Computed values

When CrF2 (P21/c) is measured, the volume is 12.96 Å³/atom (diffraction). With r2SCAN+U, we obtain for chromium difluoride (space group No. 60) a volume of 13 Å³/atom.
Calculations on the (111) surface of RuRhAl2 (space group Fm-3m) with PBEsol yield a work function Φ of 4.8 eV.
Calculations on Mg2TiCl6 (space group No. 58) with r2SCAN+U+rVV10 yield a largest site-resolved magnetic moment of 1.56 μB, a saturation magnetisation μ_0M_s of 0.00 T and an energy change from FM to the most stable non-FM ordering of -1 meV per magnetic atom.
Calculations on LiPtSbS2 (space group No. 29) with r2SCAN+rVV10 yield a ρ of 6.73 g/cm³, an energy above the convex hull of competing phases of 73 meV atom⁻¹ and an E_coh of 4.05 eV per atom.